DFT results

RPBE predicts that the (210) FeCrP surface (Pnma) (slab: large) has a DFT-RPBE adsorption energy E_ads of H of -0.745 eV.

hybrid DFT (HSE06) predicts that AlKRb2P2 (Ibam) has a calculated lowest direct bandgap of 1.64 eV and a calculated Eg (with SOC) of 1.64 eV.

Experiment gives Ta2Te3 (C2/m) a volume of 25.83 Å³/atom (diffraction). r2SCAN+rVV10 predicts that Ta2Te3 (P63/mmc) (spin-unpolarized) has a cell volume per atom of 25 Å³/atom.

Measurements on Ru4PrAs12 (Im-3) find a band gap of 0 eV (a metal, no gap). DFT (r2SCAN) gives Ru4PrAs12 (Im-3) (remark: 4f levels left out) a calculated Eg of 0.0 eV.